DFT results

crystal	space group	system	theory	remark	result	lab value
Ba2Fe2O5	Imma	-	r2SCAN+U	-	net magnetic moment 0.00 μB/atom	-
Na2AuBi	Cmcm	-	r2SCAN+rVV10	-	calculated band gap 0.53 eV	-
Zr2OCl	No. 164	-	r2SCAN+rVV10	-	largest atomic moment 0.11 μB; magnetisation 0.05 T; size of the spin polarisation at Fermi level 52 %; lead of parallel spins over the best other order 7.1 meV per magnetic atom	-
NaAgI2	No. 166	-	r2SCAN	-	formation energy -0.78 eV/atom	-
ScZr3N5	Cm	-	r2SCAN	-	volume 13.3 Å³/atom	-
Ba3SiO3	No. 121	-	G0W0 with the Wannier-Mott model (from r2SCAN)	with the binding by the Wannier-Mott model	calculated optical gap by G0W0 and the Bethe-Salpeter equation 1.40 eV	-
VCo5Ni2	No. 47	double counting: fixed, kelvin: 600	PBEsol+DMFT at 600 K with a fixed double counting	-	magnetic ions' share of the states at the poorer edge of the gap by DMFT, taken as 0 if there is no gap or a wide band sets it 0.0 %	-
gadolinium monosilicide	No. 62	-	PBE	-	volume 22.3 Å³/atom	volume 22.12 Å³/atom (diffraction)
K2ZnI4	P21/m	-	PBE	-	volume 44.4 Å³/atom	-
Pb3Se2Br2	No. 12	-	HSEsol	-	formation energy -0.74 eV/atom	-
Sc6ZnGa	No. 38	-	r2SCAN	-	largest atomic moment 0.35 μB; magnetisation 0.25 T; size of the spin polarisation at Fermi level 51 %; lead of parallel spins over the best other order 13 meV per magnetic atom	-
lithium hexafluoroarsenate	No. 166	-	r2SCAN	-	calculated band gap 6.61 eV	-
Nowotny–Juza LiCdAs	-	no spin	r2SCAN	-	density 5.22 g/cm³; cohesive energy 2.43 eV/atom	-
CuGa2Se3Cl	Cm	-	DD-r2SCANH with spin-orbit coupling	-	calculated band gap 1.96 eV	-
HfTi2Cr3Ge3	P21/c	-	r2SCAN	-	formation energy -0.46 eV/atom	-
half-Heusler ZrCoSb	F-43m	-	r2SCAN	-	volume 18.6 Å³/atom	-
mercuric chromate	No. 63	-	r2SCAN+rVV10	-	formation energy -1.34 eV/atom	-
Hf2VN3	No. 71	-	r2SCAN	-	volume 11.0 Å³/atom	-
Ta4GeAs3	No. 187	-	r2SCAN	-	net magnetic moment 0.00 μB/atom	-
U2PtSi3	No. 25	-	r2SCAN	-	volume 19.6 Å³/atom	-
Fe9Co17Si6	No. 225	-	r2SCAN	-	net magnetic moment 1.65 μB/atom	-
Hf4Os7Ge6	No. 229	-	PBE	-	volume 16.1 Å³/atom	-
1T-LiTiSe2	No. 164	-	r2SCAN	-	volume 18.8 Å³/atom	-
LiRhH	P4/mmm	-	r2SCAN	-	formation energy -0.23 eV/atom	-
CsTl2BrF2	P-3m1	-	r2SCAN+rVV10	-	density 6.78 g/cm³; cohesive energy 3.33 eV/atom	-
NaAsTe2	No. 166	-	r2SCAN	the crystal is unstable	energy given off on taking up O2 5.89 eV per molecule	-
USnP2	No. 129	-	PBE	-	formation energy -0.38 eV/atom	-
Fe2CoNi	No. 225	-	PBE	-	largest atomic moment 2.80 μB; magnetisation 2.03 T; size of the spin polarisation at Fermi level 82 %; lead of parallel spins over the best other order 105 meV per magnetic atom	-
Na2LiSe3	No. 1	-	HSE06	-	calculated least direct gap 1.55 eV; density 3.27 g/cm³; energy above competing phases 40 meV/atom	-
EuNi2B6	No. 65	-	PBE	-	net magnetic moment 0.70 μB/atom	-
Ti2TaC2	P63mc	-	r2SCAN	-	formation energy -0.81 eV/atom	-
rutile-type iron(II) fluoride	-	-	r2SCAN+U+rVV10	-	largest atomic moment 3.44 μB; magnetisation 0.00 T; lead of parallel spins over the best other order -20 meV per magnetic atom	ordered moment 4 μB (for Fe, 23 K); FeF2 (amorphous): saturation moment per atom 1.3 μB (film, approximate; saturated at high field, below 21 K, magnetization)